First-principles data

We ran AM05 on Sr2LaNbO6 in I4/m and found that its volume is 15 Å³ per atom.

When V3Mo2 in R-3m (-1.5% [0001] uniaxial strain) is calculated with DFT-r2SCAN, the volume is 14 Å³ per atom.

When antiperovskite tetracobalt nitride is calculated with optB86b-vdW, the lowest optical phonon at the zone centre (negative if imaginary) is 100.3 cm⁻¹.

We ran PBEsol+D3(BJ) on CaAsO2Cl in P21/m and found that its volume is 17 Å³ per atom.

We ran DFT-PBEsol on Nb3Au2 in I4/mmm and found that its volume is 17 Å³ per atom. When it is measured, the volume is 17.34 Å³/atom (diffraction).

We ran DFT-HSE06 on hexagonal MnCoGe and found that its magnetic moment is 1.6 μB per atom. In experiments on it, the saturation moment per atom is 0.92 μB (Ni2In type, approximate).

When KNa2VO4 in I-42m (P = 5 GPa) is calculated with vdW-DF3-opt2, the volume is 14 Å³ per atom.

When LiZnGe in F-43m is calculated with DFT-PBEsol, the formation energy is 0.1 eV per atom.

We ran DFT-HSE06 on Ba9Te2Se in C2/m and found that its volume is 57 Å³ per atom.

When Ba3Ti2O7 in I4/mmm is calculated with DFT-HSE06, the calculated smallest direct gap is 3.447 eV.

We ran DFT-r2SCAN on Ta3W5 in Im-3m (remark: without LO-TO splitting) and found that its highest zone-center phonon is 209 cm⁻¹.

When ScBrI2 in Cm is calculated with r2SCAN+D3(BJ), the formation energy is -1.6 eV per atom.

When IrCo in Fddd is calculated with DFT-HSE06, the magnetic moment is 1.0 μB per atom.

When fluorite-type platinum dialuminide (-2.4% [001] uniaxial strain) is calculated with DFT-PBEsol, the density of states within about 0.2 eV of the Fermi level is 0.393 states/eV per atom, the mean Fermi velocity is 9.874 10⁵ m/s, the energy relative to the unstrained cell is 3.006 meV/atom and the uniaxial stress, positive in tension is -2.438 GPa.

When MoRh2Al in P4/mmm is calculated with DFT-PBEsol, the formation energy is -0.6 eV per atom.

We ran DFT-PBEsol on Au3NbTe4 in P-43m (remark: doubtful) and found that its electron effective mass is 1.00 electron masses.

When LaAgCdAs2 in P3m1 is calculated with SCAN+rVV10, the formation energy is -0.8 eV per atom.

When Pb3CdSn2Te6 in Amm2 is calculated with DFT-PBEsol (remark: without LO-TO splitting), the highest zone-center phonon is 111 cm⁻¹.

We ran PET-OMat-S (machine-learned potential) on Mg6CuGa2 in P-62m and found that its elastic constant C44 is 24.02 GPa, its Poisson's ratio (Hill average) is 0.272, its longitudinal speed of sound in a polycrystal is 5.063 km/s, its transverse speed of sound in a polycrystal is 2.835 km/s and its elastic Debye temperature is 349.7 K.

When Cs5HBrF3 in Cm is calculated with DFT-PBEsol, the mean electronic relative permittivity is 2.643 and the long-wavelength refractive index (mean over directions) is 1.626.

We ran DFT-r2SCAN on Heusler ScCu2Ga and found that its volume is 14 Å³ per atom. Measurements on it find a volume of 14.59 Å³/atom (diffraction).

When VRh in Pm-3m is calculated with RPA@PBEsol (remark: doubtful: it includes the strain energy of another functional's geometry), the formation energy is -0.2 eV per atom.

When r-boron nitride in R3m ((0001) biaxial strain, ε = +1.5%) is calculated with r2SCAN+rVV10, the energy relative to the unstrained cell is 13.15 meV/atom and the mean in-plane stress, positive in tension is 15.92 GPa.

We ran PET-MAD-S 1.6 (machine-learned potential) on Ti8CuRuRh2 in I4/mmm and found that its lowest optical phonon at the zone centre (negative if imaginary) is 103.9 cm⁻¹.

When Zn5Se3STe in Cm ((001) biaxial strain, ε = +1%) is calculated with DFT-r2SCAN, the longest distance from S to its first shell of neighbours is 2.396 Å and the strain normal to the (001) plane is -1.092 %.

We ran DFT-HSE06 on Ti4IrRh in P4/mmm and found that its elastic constant C33 is 278.8 GPa, its elastic constant C44 is 120.0 GPa, its Poisson's ratio (Hill average) is 0.258, its longitudinal speed of sound in a polycrystal is 6.189 km/s, its transverse speed of sound in a polycrystal is 3.533 km/s and its elastic Debye temperature is 473.1 K.

When GaAl4P5 in Imm2 is calculated with N12, the calculated smallest direct gap is 1.788 eV.

We ran DFT-r2SCAN on SrAg3Al2 in P6/mmm and found that its highest zone-centre vibration of the computed cell is 284.7 cm⁻¹.

We ran rev-vdW-DF2 on α-lead(II) oxide in P4/nmm (+3% [001] uniaxial strain) (remark: doubtful: the pseudopotential, basis or grid may have caused an error) and found that its energy relative to the unstrained cell is 0.399 meV/atom and its uniaxial stress, positive in tension is 0.434 GPa.

When RuCuAl in P4/nmm is calculated with DFT-PBEsol, the volume is 13 Å³ per atom.

We ran PET-OMat-S (machine-learned potential) on Cu3SbS4 in P-43m (+1.2% [111] uniaxial strain) and found that its lowest optical phonon at the zone centre (negative if imaginary) is 68.70 cm⁻¹.

When TiSn2Se6 in C2/m is calculated with r2SCAN+D3(BJ), the lowest optical phonon at the zone centre (negative if imaginary) is -108.7 cm⁻¹.